First-principles data

At the r2SCAN+D3(BJ)-ATM level, FrCsTiCl6 (space group F-43m) shows a volume of 30.5 Å³/atom.

At the B1WC level, BGaAl3As5 (space group Imm2) shows a theoretical band gap of 1.64 eV.

According to SCAN, CaTiN2 (space group I-42d) (fixed CaSnN2 cell) has a theoretical smallest direct gap of 2.967 eV.

Experiment gives Sr2In2O5 (Ima2) a volume of 15.46 Å³/atom (diffraction). At the GGA-PBEsol level, Sr2In2O5 (space group P4/mmm) shows a volume of 15.0 Å³/atom.

According to MACE-MPA-0 (machine-learned potential), NaHgBiBr3Cl3 (space group P1) has a volume of 35.5 Å³/atom.

At the r²SCAN level, Ba4ZnCd (space group Cmmm) shows a volume of 45.8 Å³/atom.

According to WC, HfVSi2O7 (space group C2) (at 1.5 GPa) has a largest spin moment on one atom of 2.487 μB.

At the optB86b-vdW level, Sn2OF2 (space group C2/m) shows a theoretical smallest direct gap of 2.528 eV.

According to TM, Y2TeS (space group R3m) (remark: doubtful: it includes the strain energy of another functional's geometry) has a formation energy of -1.84 eV/atom.

At the r²SCAN level, Sc2InGaN4 (space group R-3m) shows a density of 6.092 g/cm³, a mean distance to the nearest neighbour of 2.227 Å, a lattice constant a of 3.194 Å, a lattice constant c of 30.59 Å and a mean distance from the Ga site to its 6 nearest neighbours of 2.188 Å.

At the GGA-PBEsol level, Si2CGe (space group P-4m2) (at 5 GPa) shows a density of states within about 0.2 eV of the Fermi level of 0.224 states/eV per atom, a mean Fermi velocity of 5.679 10⁵ m/s, a Drude plasma energy (mean over directions) of 3.909 eV, a Drude plasma energy (in the basal plane) of 4.334 eV, a Drude plasma energy (along c) of 2.876 eV and a resistivity times mean free path, ρλ (mean over directions) of 20.55 10⁻¹⁶ Ω m².

At the GGA-PBEsol level, HfZrO4 (space group I-4m2) ((001)-plane biaxial strain: -0.75%) shows a volume of 13.9 Å³/atom.

At the GGA-PBEsol level, MgPb2ZnTe4 (space group R3m) (fixed MgHg2ZnTe4 cell) shows a theoretical smallest direct gap of 0.971 eV.

At the r²SCAN level, HfTaCS (space group P-6m2) shows a theoretical band gap of 0.00 eV.

In the lab, TiO2 (Pnma) shows a volume of 11.43 Å³/atom (diffraction). At the HISS level, ramsdellite-type TiO2 shows a volume of 11.2 Å³/atom.

According to PET-OMAD-S (machine-learned potential), ZrGe (space group Cmcm) ((001)-plane biaxial strain: +1.5%) has a volume of 18.7 Å³/atom.

According to DFT-LDA, PdAlSn (space group F-43m) has a formation energy of -0.50 eV/atom.

According to HISS, Au5ZnAl2 (space group Cmmm) has a density of states within about 0.2 eV of the Fermi level of 0.153 states/eV per atom.

According to SevenNet-l3i5+D3(BJ) (machine-learned potential), Ba2CuNiO4 (space group C2/m) ((001)-plane biaxial strain: -3%) has a lowest optical phonon at the zone centre (negative if imaginary) of 60.71 cm⁻¹.

At the DFT-LDA level, Ba3Ga2O6 (space group I4/mmm) shows a theoretical band gap of 1.05 eV.

At the GGA-PBEsol level, CdSnCl6 (space group R-3) shows an electron effective mass of 0.46 m_e.

At the GGA-PBEsol level, In2Ga2AlAs3P2 (space group Cm) shows a bulk modulus of 69 GPa.

According to HSE, Ge2LaNbO6 (space group R3) (remark: doubtful: it includes the strain energy of another functional's geometry) has a formation energy of -2.17 eV/atom.

At the PBEsol+U+D3(BJ) level, LiCuHfBr6 (space group R3) (remark: doubtful) shows an electron effective mass of 1.61 m_e.

At the MS-PBEl level, AlTe (space group Fm-3m) ([001] axis strained uniaxially by +0.75%) shows a density of states within about 0.2 eV of the Fermi level of 0.430 states/eV per atom, a mean Fermi velocity of 10.15 10⁵ m/s, an energy relative to the unstrained cell of 0.363 meV/atom and a uniaxial stress, positive in tension of 0.690 GPa.

At the r²SCAN level, CaCd2ZnTe4 (space group R3m) shows a volume of 35.5 Å³/atom.

At the MACE-MPA-0 (machine-learned potential) level, InAl7N5As2P (space group Pm) shows a volume of 15.0 Å³/atom.

At the r²SCAN level, HfAu4Zn (space group Cmmm) shows a resistivity at 300 K of 22.4 μΩ cm.

According to LDA (VWN), RbBeSb (space group P-6m2) has a hole mass (harmonic mean over directions) of 0.309 m_e.

At the optB88-vdW level, Sn2MoS3Te3 (space group P3m1) shows a formation energy of -0.21 eV/atom.

According to HSE, rutile-type IrO2 ([110] axis strained uniaxially by -1%) has a density of states within about 0.2 eV of the Fermi level of 0.381 states/eV per atom.

At the PBEsol+DMFT level, Ti4O (space group Pm-3m) shows a largest lasting moment of a d shell in the paramagnet of 0.193 μB, a largest instantaneous moment of a d shell of 1.691 μB and a mass enhancement of the quasiparticles of 1.245.